First-principles data

| Compound | Symmetry | System | Functional | Remark | Result | expt. |
|---|---|---|---|---|---|---|
| trigonal IrTeBr | P3m1 | - | r²SCAN+rVV10 | - | volume 25.7 Å³/atom | - |
| Y3NiZn2Al3 | P-62m | +2% uniaxial strain along [0001] | r²SCAN | - | mean transverse strain -0.882 % | - |
| trigonal In2GaSe2S | P3m1 | at 0.5 GPa | r²SCAN+D3(BJ) | - | hole mass (harmonic mean over directions) 0.276 m_e | - |
| tetragonal Li4UO5 | I4/m | - | r²SCAN | - | volume 9.9 Å³/atom | - |
| TiZrO4 | C2/m | +3% uniaxial strain along [001] | PBEsol | - | calculated band gap 3.13 eV | unstrained TiZrO4 (alloy, Pbcn): band gap 3.65 eV (diffuse reflectance at room temperature) |
| orthorhombic Ba3SrNi4O8 | Imm2 | +1% uniaxial strain along [001], other dimensions held | r²SCAN | doubtful | electron effective mass 5.23 m_e | - |
| orthorhombic Mn3Ir4Ga | Pmmm | -1.6% biaxial strain in the (001) plane | HSE06 | - | magnetic moment 1.42 μB/atom | - |
| monoclinic SnGe | P21 | - | PET-OMAD-S (machine-learned potential) | - | elastic Debye temperature 221.3 K | - |
| Sr2AlNbO6 | Fm-3m | +3% biaxial strain in the (001) plane, other dimensions held | r²SCAN | doubtful | electron effective mass 1.06 m_e | - |
| orthorhombic CS2 | Cmce | at 4 GPa | HSE06+D3(BJ) | - | bulk modulus 27 GPa | - |
| TaMoRuCo4Rh | Amm2 | -3% uniaxial strain along [100] | PBEsol | - | density of states within about 0.2 eV of the Fermi level 0.824 states/eV per atom; energy relative to the unstrained cell 17.09 meV/atom; uniaxial stress, positive in tension -14.60 GPa | - |
| orthorhombic Rb4Mg2SnSi | Amm2 | - | PBE0-1/3 | - | calculated smallest direct gap 1.578 eV | - |
| orthorhombic Zn2Pb2SSe2Te | Amm2 | - | MACE-MPA-0 (machine-learned potential) | without LO-TO splitting | highest zone-center phonon 216 cm-1 | - |
| hexagonal MnAl2Si | P63/mmc | - | PBEsol | - | density of states within about 0.2 eV of the Fermi level 0.435 states/eV per atom | - |
| ZrCo5 | F-43m | - | r²SCAN | - | volume 12.6 Å³/atom | - |
| D022 VPt3 | I4/mmm | -2.4% biaxial strain in the (001) plane | PBEsol | - | lattice constant a 3.747 Å; lattice constant c 8.021 Å; density 18.76 g/cm³; mean distance to the nearest neighbour 2.650 Å; shortest distance from Pt to its first shell of neighbours 2.650 Å; longest distance from Pt to its first shell of neighbours 2.744 Å | unstrained VPt3 (I4/mmm): a = 3.839, c = 7.796 Å (diffraction) |
| monoclinic Sc2Bi2Sb2Te9 | Cm | at 1 GPa | r²SCAN+D3(BJ) | - | electron effective mass 0.93 m_e | - |
| C14H24Pb2 | C2/m | - | PET-OMAD-S+D3(BJ) (machine-learned potential) | - | volume 10.3 Å³/atom | - |
| monoclinic Sn4Ge2Se3Te3 | P2/m | +1% biaxial strain in the (001) plane | LDA | - | volume 26.6 Å³/atom | - |
| tetragonal AgAuZnSiS4 | I-4 | +2% biaxial strain in the (001) plane, other dimensions held | GLLB-SC | doubtful | hole mass (harmonic mean over directions) 1.050 m_e | - |
| orthorhombic Ca2PtCuAl4 | Amm2 | - | PBEsol+U+SOC | - | density of states within about 0.2 eV of the Fermi level 0.394 states/eV per atom | - |
| monoclinic Cu4Cd2Ge2SeSTe6 | Cm | +1.5% biaxial strain in the (001) plane | N12 | - | volume 26.8 Å³/atom | - |
| trigonal PtAuPb2 | P-3m1 | - | PBEsol | without LO-TO splitting | highest zone-center phonon 168 cm-1 | - |
| orthorhombic Nb3Cu | Cmmm | - | PBEsol | - | lowest optical phonon at the zone centre (negative if imaginary) 89.02 cm⁻¹ | - |